DFT results

Crystal, Space group, Case, Method, Remark, Result, measured
YNbO4, P2/c, -, HSE06@PBE, -, calculated Eg (direct) 5.734 eV, "YNbO4 (C2/c): band gap = 4.1 eV (powder, absorption edge and luminescence excitation)"
Mg7S3Se2Te2, Imm2, -, GGA-PBE, -, ρ_calc 2.981 g cm⁻³; mean nearest-neighbor separation 2.550 Å; cell length a 4.249 Å; b 29.99 Å; c 5.940 Å; avg. NN distance at the Mg site (4 neighbors) 2.606 Å, -
PtIrNi2Si4, "Pm, #6", -, PET-OMat-S (machine-learned potential), without LO-TO splitting, highest optical phonon frequency at Γ 406 cm^-1, -
Bi2TiAlO6, "Fm-3m, #225", at 3 gigapascals, r²SCAN, -, mean atomic volume 11 Å3/atom, -
InLiO, C2/m, -, r²SCAN, -, mean atomic volume 16 Å3/atom, -
SnGe3S4, "C2/m, #12", -, PET-MAD-S 1.6 (machine-learned potential), -, E_form -0.2 eV/atom, -
RbCaInP2, "P-4m2, #115", -, GGA-PBEsol, doubtful, direction-averaged optical dielectric constant 6.686, -
SrHgTe2, R-3m, -, GGA-PBEsol, -, E_form -0.7 eV/atom, -
B3NP2, "Imm2, #44", "+3% biaxial strain parallel to (100), zero out-of-plane strain", GGA-PBEsol, -, mean nearest-neighbor separation 1.745 Å; shortest N nearest-neighbour distance 1.611 Å; longest N–neighbour distance in the first coordination sphere 1.748 Å, -
Zr3Si3N8, "R3, #146", -, PET-OMAD-S (machine-learned potential), -, single-crystal elastic constant C44 72.56 GPa; ν (Hill average) 0.294; isotropic aggregate VP 7.345 km/s; aggregate shear-wave velocity VS 3.968 km/s; Debye temperature (elastic) 582.4 K, -
Al2AsSb, "P3m1, #156", uniaxial [0001] strain of +2%, GGA-PBE, doubtful: the gap is so narrow that the bands may be inverted, mh* (harmonic average over directions) 0.177 m_0, -
BTO, "Amm2, #38", +1.5% (010) biaxial strain, LDA, -, conduction-band effective mass 0.73 m_0, "unstrained BaTiO3 (phase not stated): electron mass = 10 m_e (smallest effective mass, slightly oxygen-deficient)"
Nb3AsP2, Cm, Cm order with 50% unlike pairs, GGA-PBEsol, -, mean atomic volume 16 Å3/atom, -
Al2SeS, Pmn21, +1% uniaxial strain along [001], GGA-PBE, -, lowest zone-center optical phonon frequency (negative if imaginary) 62.73 cm^-1; direction-averaged optical dielectric constant 6.223, -
ScGa2Al2N5, "R3m, #160", at 10 gigapascals, GGA-PBE, -, calculated Eg (direct) 2.974 eV, -
ZnCo2Ge, "Fm-3m, #225", keeping the MnCo2Ge lattice, r²SCAN, -, calculated energy gap 0.0 eV, -
Ge2Ga2O5, P-3m1, -, rVV10, -, lowest zone-center optical phonon frequency (negative if imaginary) -158.9 cm^-1, -
Ga3NPAs, "P3m1, #156", keeping the Al3NPAs lattice, GGA-PBE, -, average DOS within approximately ±0.2 eV of the Fermi level 0.083 states/eV per atom, -
Co3AlB, Pm-3m, -, LDA, -, maximum atom-resolved spin moment 0.002 μ_B, -
WMo3S6Te2, "Imm2, #44", +3% (010) biaxial strain, HSE, -, calculated energy gap 0.4 eV, -
GeSe, -, "sheet, +2.4% uniaxial strain along a shortest lattice vector, other dimensions held", GGA-PBEsol, -, ionization energy 4.5 eV, -
LaAgO3, "R-3c, #167", initial space group R3c, r²SCAN, doubtful, average DOS within approximately ±0.2 eV of the Fermi level 0.179 states/eV per atom, -
Cu2O, Pn-3m, -1% uniaxial strain along [110], GGA-PBEsol, -, ρ_calc 6.199 g cm⁻³; mean nearest-neighbor separation 1.840 Å; shortest O nearest-neighbour distance 1.839 Å; longest O–neighbour distance in the first coordination sphere 1.840 Å; average transverse strain 0.485 %, unstrained Cu2O (Pn-3m): density = 6 g/cm³ (293 to 298 K)
SnGe3SeTe3, "Cm, #8", +2% (001) biaxial strain, AM05, -, mh* (harmonic average over directions) 0.267 m_0, -
delafossite AuAlO2, "R-3m, #166", -, GGA-PBE, -, Debye temperature (elastic) 412.1 K, -
TaNbC2, P-6m2, -, PET-OMAD-S (machine-learned potential), -, incompressibility 294 GPa, -
cobalt, "Fm-3m, #225", -, MEAM (force field), -, Debye temperature (elastic) 472.1 K, Debye temperature = 410 K (cubic)
BaAg2Se2, "P-3m1, #164", -, r²SCAN, -, E_form -1.0 eV/atom, -
Pb2HfNbO6, P4mm, -, GGA-PBE, -, mean atomic volume 14 Å3/atom, -
TaMoSe2Te2, "P-6m2, #187", "+2.4% [1-100] uniaxial strain, lateral dimensions fixed", optB88-vdW, -, average DOS within approximately ±0.2 eV of the Fermi level 0.584 states/eV per atom; ΔE vs. the undeformed cell 5.681 meV atom⁻¹; axial stress under uniaxial loading (tensile positive) 2.949 GPa, -
cesium sodium yttrium chloride, "Fm-3m, #225", at 0.5 gigapascals, LDA, -, mean atomic volume 28 Å3/atom, Cs2NaYCl6 (Fm-3m) at ambient pressure: volume = 30.97 Å³/atom (diffraction)
NaSrNbBiO6, "F-43m, #216", -, GGA-PBEsol, -, average DOS within approximately ±0.2 eV of the Fermi level 0.175 states/eV per atom, -